First-principles data

N4NbZr3 (#139) was studied in r2SCAN, where its atomic volume equals 12 A^3/atom.
Within SevenNet-l3i5 (machine-learned potential), AsBaPPd2 (#99) is found to have a compression modulus of 60 GPa.
BiF6Li (#148) was studied in PBEsol (remark: doubtful), where its effective mass of electrons equals 1.23 mₑ.
Within HSE06, AuLiO (#139) is found to have a theoretical band gap of 1.9 eV.
Within PBEsol, ordered EuCd0.5Zn0.5 (#123) (at 2 GPa) is found to have a volume change of -4.377 %.
BaF4Hg (#166) (on the lattice of BaCdF4) was studied in GLLB-SC, where its theoretical band gap equals 5.1 eV.
Measurements on unstrained Bi2MnTe4 (R-3m) find a band gap of 0.17 eV (single crystal, 30 K, infrared interband onset). Within LDA, Bi2MnTe4 (#166) (+3% biaxial strain in the (0001) plane) is found to have a theoretical band gap of 0.2 eV.
Within PBEsol, Al3As2P (#156) (on the lattice of Ga3PAs2) is found to have a direction-averaged hole mass mh (harmonic mean) of 0.273 mₑ.
Within r2SCAN, AlBN3Sc (#156) (remark: doubtful) is found to have an effective mass of electrons of 2.22 mₑ.
Within PBEsol, Ag2I3 (#167) is found to have a G_Hill of 4.21 GPa, a modulus of elasticity (Hill average) of 12.14 GPa, a Poisson's ratio (Voigt–Reuss–Hill average) of 0.442, a longitudinal wave speed cL in a polycrystal of 2.512 km s⁻¹, a transverse elastic wave velocity in the polycrystal of 0.811 km s⁻¹ and a Debye temperature (elastic) of 87.56 K.
MgZnO2 (P3m1) was studied in PBE, where its atomic volume equals 12 A^3/atom.
BiIn3O6 (#146) was studied in r2SCANh, where its theoretical min. direct gap equals 3.366 eV.
Na2O5Si2 (#37) was studied in r2SCAN, where its effective mass of electrons equals 0.52 mₑ.
ordered In0.75Ga0.25S (#156) was studied in GW (G0W0@PBE), where its theoretical band gap equals 1.5 eV.
Bi2SeTe2 (#166) (-4.5% biaxial strain in the (0001) plane, other dimensions held) was studied in PBE+D3(BJ), where its mean nearest-neighbor separation equals 3.002 angstrom, its distance from selenium to the closest atom in its first coordination shell equals 3.013 angstrom and its distance from selenium to the furthest atom in its first coordination sphere equals 3.013 angstrom.
As measured, O2Si (phase not stated) has a formation enthalpy of -910.9 kJ/mol (298.15 K, solid). Within PBE+D3(BJ), O2Si (#141) is found to have a ΔEf of -2.7 eV/atom.
Experiment gives unstrained B3BiO6 (C2) a band gap of 4.55 eV (single crystal). Within HSE06, alpha-B3BiO6 (#5) (-1.6% uniaxial strain along [001]) is found to have a theoretical band gap of 5.2 eV.
Within PBEsol, scheelite-type LuO4V is found to have a frequency of the lowest Γ-point optical mode (negative values denote imaginary frequencies) of 112.4 cm⁻¹, a relative permittivity εr (electronic contribution, averaged over directions) of 5.358, a n∞ (orientational average) of 2.315 and a birefringence (ne − no) of -0.123.
AlLaO3 (#140) (-1.5% uniaxial strain along [001]) was studied in PET-MAD-S 1.6 (machine-learned potential), where its frequency of the lowest Γ-point optical mode (negative values denote imaginary frequencies) equals -65.18 cm⁻¹.
Ir3SeTe5 (#8) (-1.6% biaxial strain in the (010) plane) was studied in PET-MAD-S 1.6 (machine-learned potential), where its atomic volume equals 23 A^3/atom.
In experiments on MnNi (L1_0, P4/mmm) at ambient pressure, the band gap is 0 eV (a metal, no gap). Within PBEsol, MnNi (#38) (at 5 GPa) is found to have a theoretical band gap of 0.0 eV.
In the lab, unstrained SSr (Fm-3m) shows a band gap of 4.1 eV (298 K). Within GW (G0W0@PBE), SSr (#225) (on the lattice of SrSe) is found to have a theoretical band gap of 4.2 eV.
When MnNiSb (half-Heusler, F-43m) is measured, the ordered moment is 3.85 μB (for Mn, spin moment only, XMCD sum rules). MnNiSb (#119) was studied in PBE (remark: not the ground state), where its mean density of states in a window of roughly ±0.4 eV centred on EF equals 0.564 states/eV per atom and its maximum site-projected spin moment equals 3.747 μB.
Within PBE, Si3TiV4 (#140) (+2.4% biaxial strain in the (001) plane) (remark: doubtful: the average over energy may be far from the value at the Fermi level itself, and can even change the other way) is found to have a mean density of states in a window of roughly ±0.4 eV centred on EF of 0.848 states/eV per atom.